## Cd4ZnO5 (R-3m), -0.8% biaxial strain in the (0001) plane
PBEsol results
remark: doubtful
electronic density of states near the Fermi level (within about 0.2 eV): 0.031 states/eV per atom

## tetragonal BiRuSr2O6 (P4/mmm, #123)
r2SCAN results
electronic density of states near the Fermi level (within about 0.2 eV): 0.301 states/eV per atom
electron spin polarization in an energy window around EF: -69.58 %
maximum local spin moment: 1.518 μB

## PtPdGeSi (P21/m), +1% biaxial strain in the (100) plane
optB88-vdW results
electronic density of states near the Fermi level (within about 0.2 eV): 0.309 states/eV per atom
elastic strain energy: 1.851 meV/atom
mean biaxial stress (tension positive): 1.641 GPa

## beta-Co, under 5 GPa
r2SCAN results
electronic density of states near the Fermi level (within about 0.2 eV): 0.654 states/eV per atom
mean Fermi velocity ⟨vF⟩: 5.357 10⁵ m/s
electron spin polarization in an energy window around EF: -62.17 %
maximum local spin moment: 1.857 μB
experiment: Co (cubic close-packed (fcc), nanocrystalline, Fm-3m): ordered moment 1.8 μB (film, 21.6 nm, for Co, 300 K, SQUID magnetometry)

## monoclinic Mo2NbTi (C2/m, #12)
PBEsol results
electronic density of states near the Fermi level (within about 0.2 eV): 1.086 states/eV per atom
mean Fermi velocity ⟨vF⟩: 4.669 10⁵ m/s

## Ni (Fm-3m)
PBEsol results
electronic density of states near the Fermi level (within about 0.2 eV): 1.666 states/eV per atom
mean Fermi velocity ⟨vF⟩: 2.832 10⁵ m/s
electron spin polarization in an energy window around EF: -80.31 %
Voigt–Reuss–Hill shear modulus: 107.5 GPa
Young's modulus (Voigt–Reuss–Hill average): 278.5 GPa
elastic tensor component C11: 315.3 GPa
experiment: shear modulus 80 GPa, Young's modulus 206 GPa (293 K), C11 247 GPa (fcc)

## rocksalt HfC, (001) in-plane biaxial strain of -0.8%
r2SCAN results
electronic density of states near the Fermi level (within about 0.2 eV): 0.130 states/eV per atom

## tetragonal ordered GaTe0.6S0.4 (I4/mmm, #139), under 2 GPa
LDA results
electronic density of states near the Fermi level (within about 0.2 eV): 0.334 states/eV per atom

## 1T-TiSe2, +2% biaxial strain in (0001), no Poisson relaxation
r2SCAN results
electronic density of states near the Fermi level (within about 0.2 eV): 0.198 states/eV per atom
mean Fermi velocity ⟨vF⟩: 2.603 10⁵ m/s

## trigonal NiCo2Fe (P3m1, #156), cell parameters taken from IrCo2Ni
r2SCAN results
electronic density of states near the Fermi level (within about 0.2 eV): 0.804 states/eV per atom
mean Fermi velocity ⟨vF⟩: 3.200 10⁵ m/s
electron spin polarization in an energy window around EF: -66.77 %
maximum local spin moment: 2.930 μB

## hexagonal Pd3Co5 (P-6m2, #187), ε_[0001] = +1%, uniaxial
PBE results
electronic density of states near the Fermi level (within about 0.2 eV): 1.089 states/eV per atom
electron spin polarization in an energy window around EF: -57.24 %
maximum local spin moment: 1.855 μB
elastic strain energy: 1.010 meV/atom
σ_uniaxial (tensile > 0): 2.541 GPa

## trigonal AlAuTe2 (P3m1, #156), -3.6% biaxial strain in (0001), no Poisson relaxation
optB88-vdW results
electronic density of states near the Fermi level (within about 0.2 eV): 0.271 states/eV per atom
mean Fermi velocity ⟨vF⟩: 2.917 10⁵ m/s
elastic strain energy: 23.38 meV/atom
mean biaxial stress (tension positive): -3.349 GPa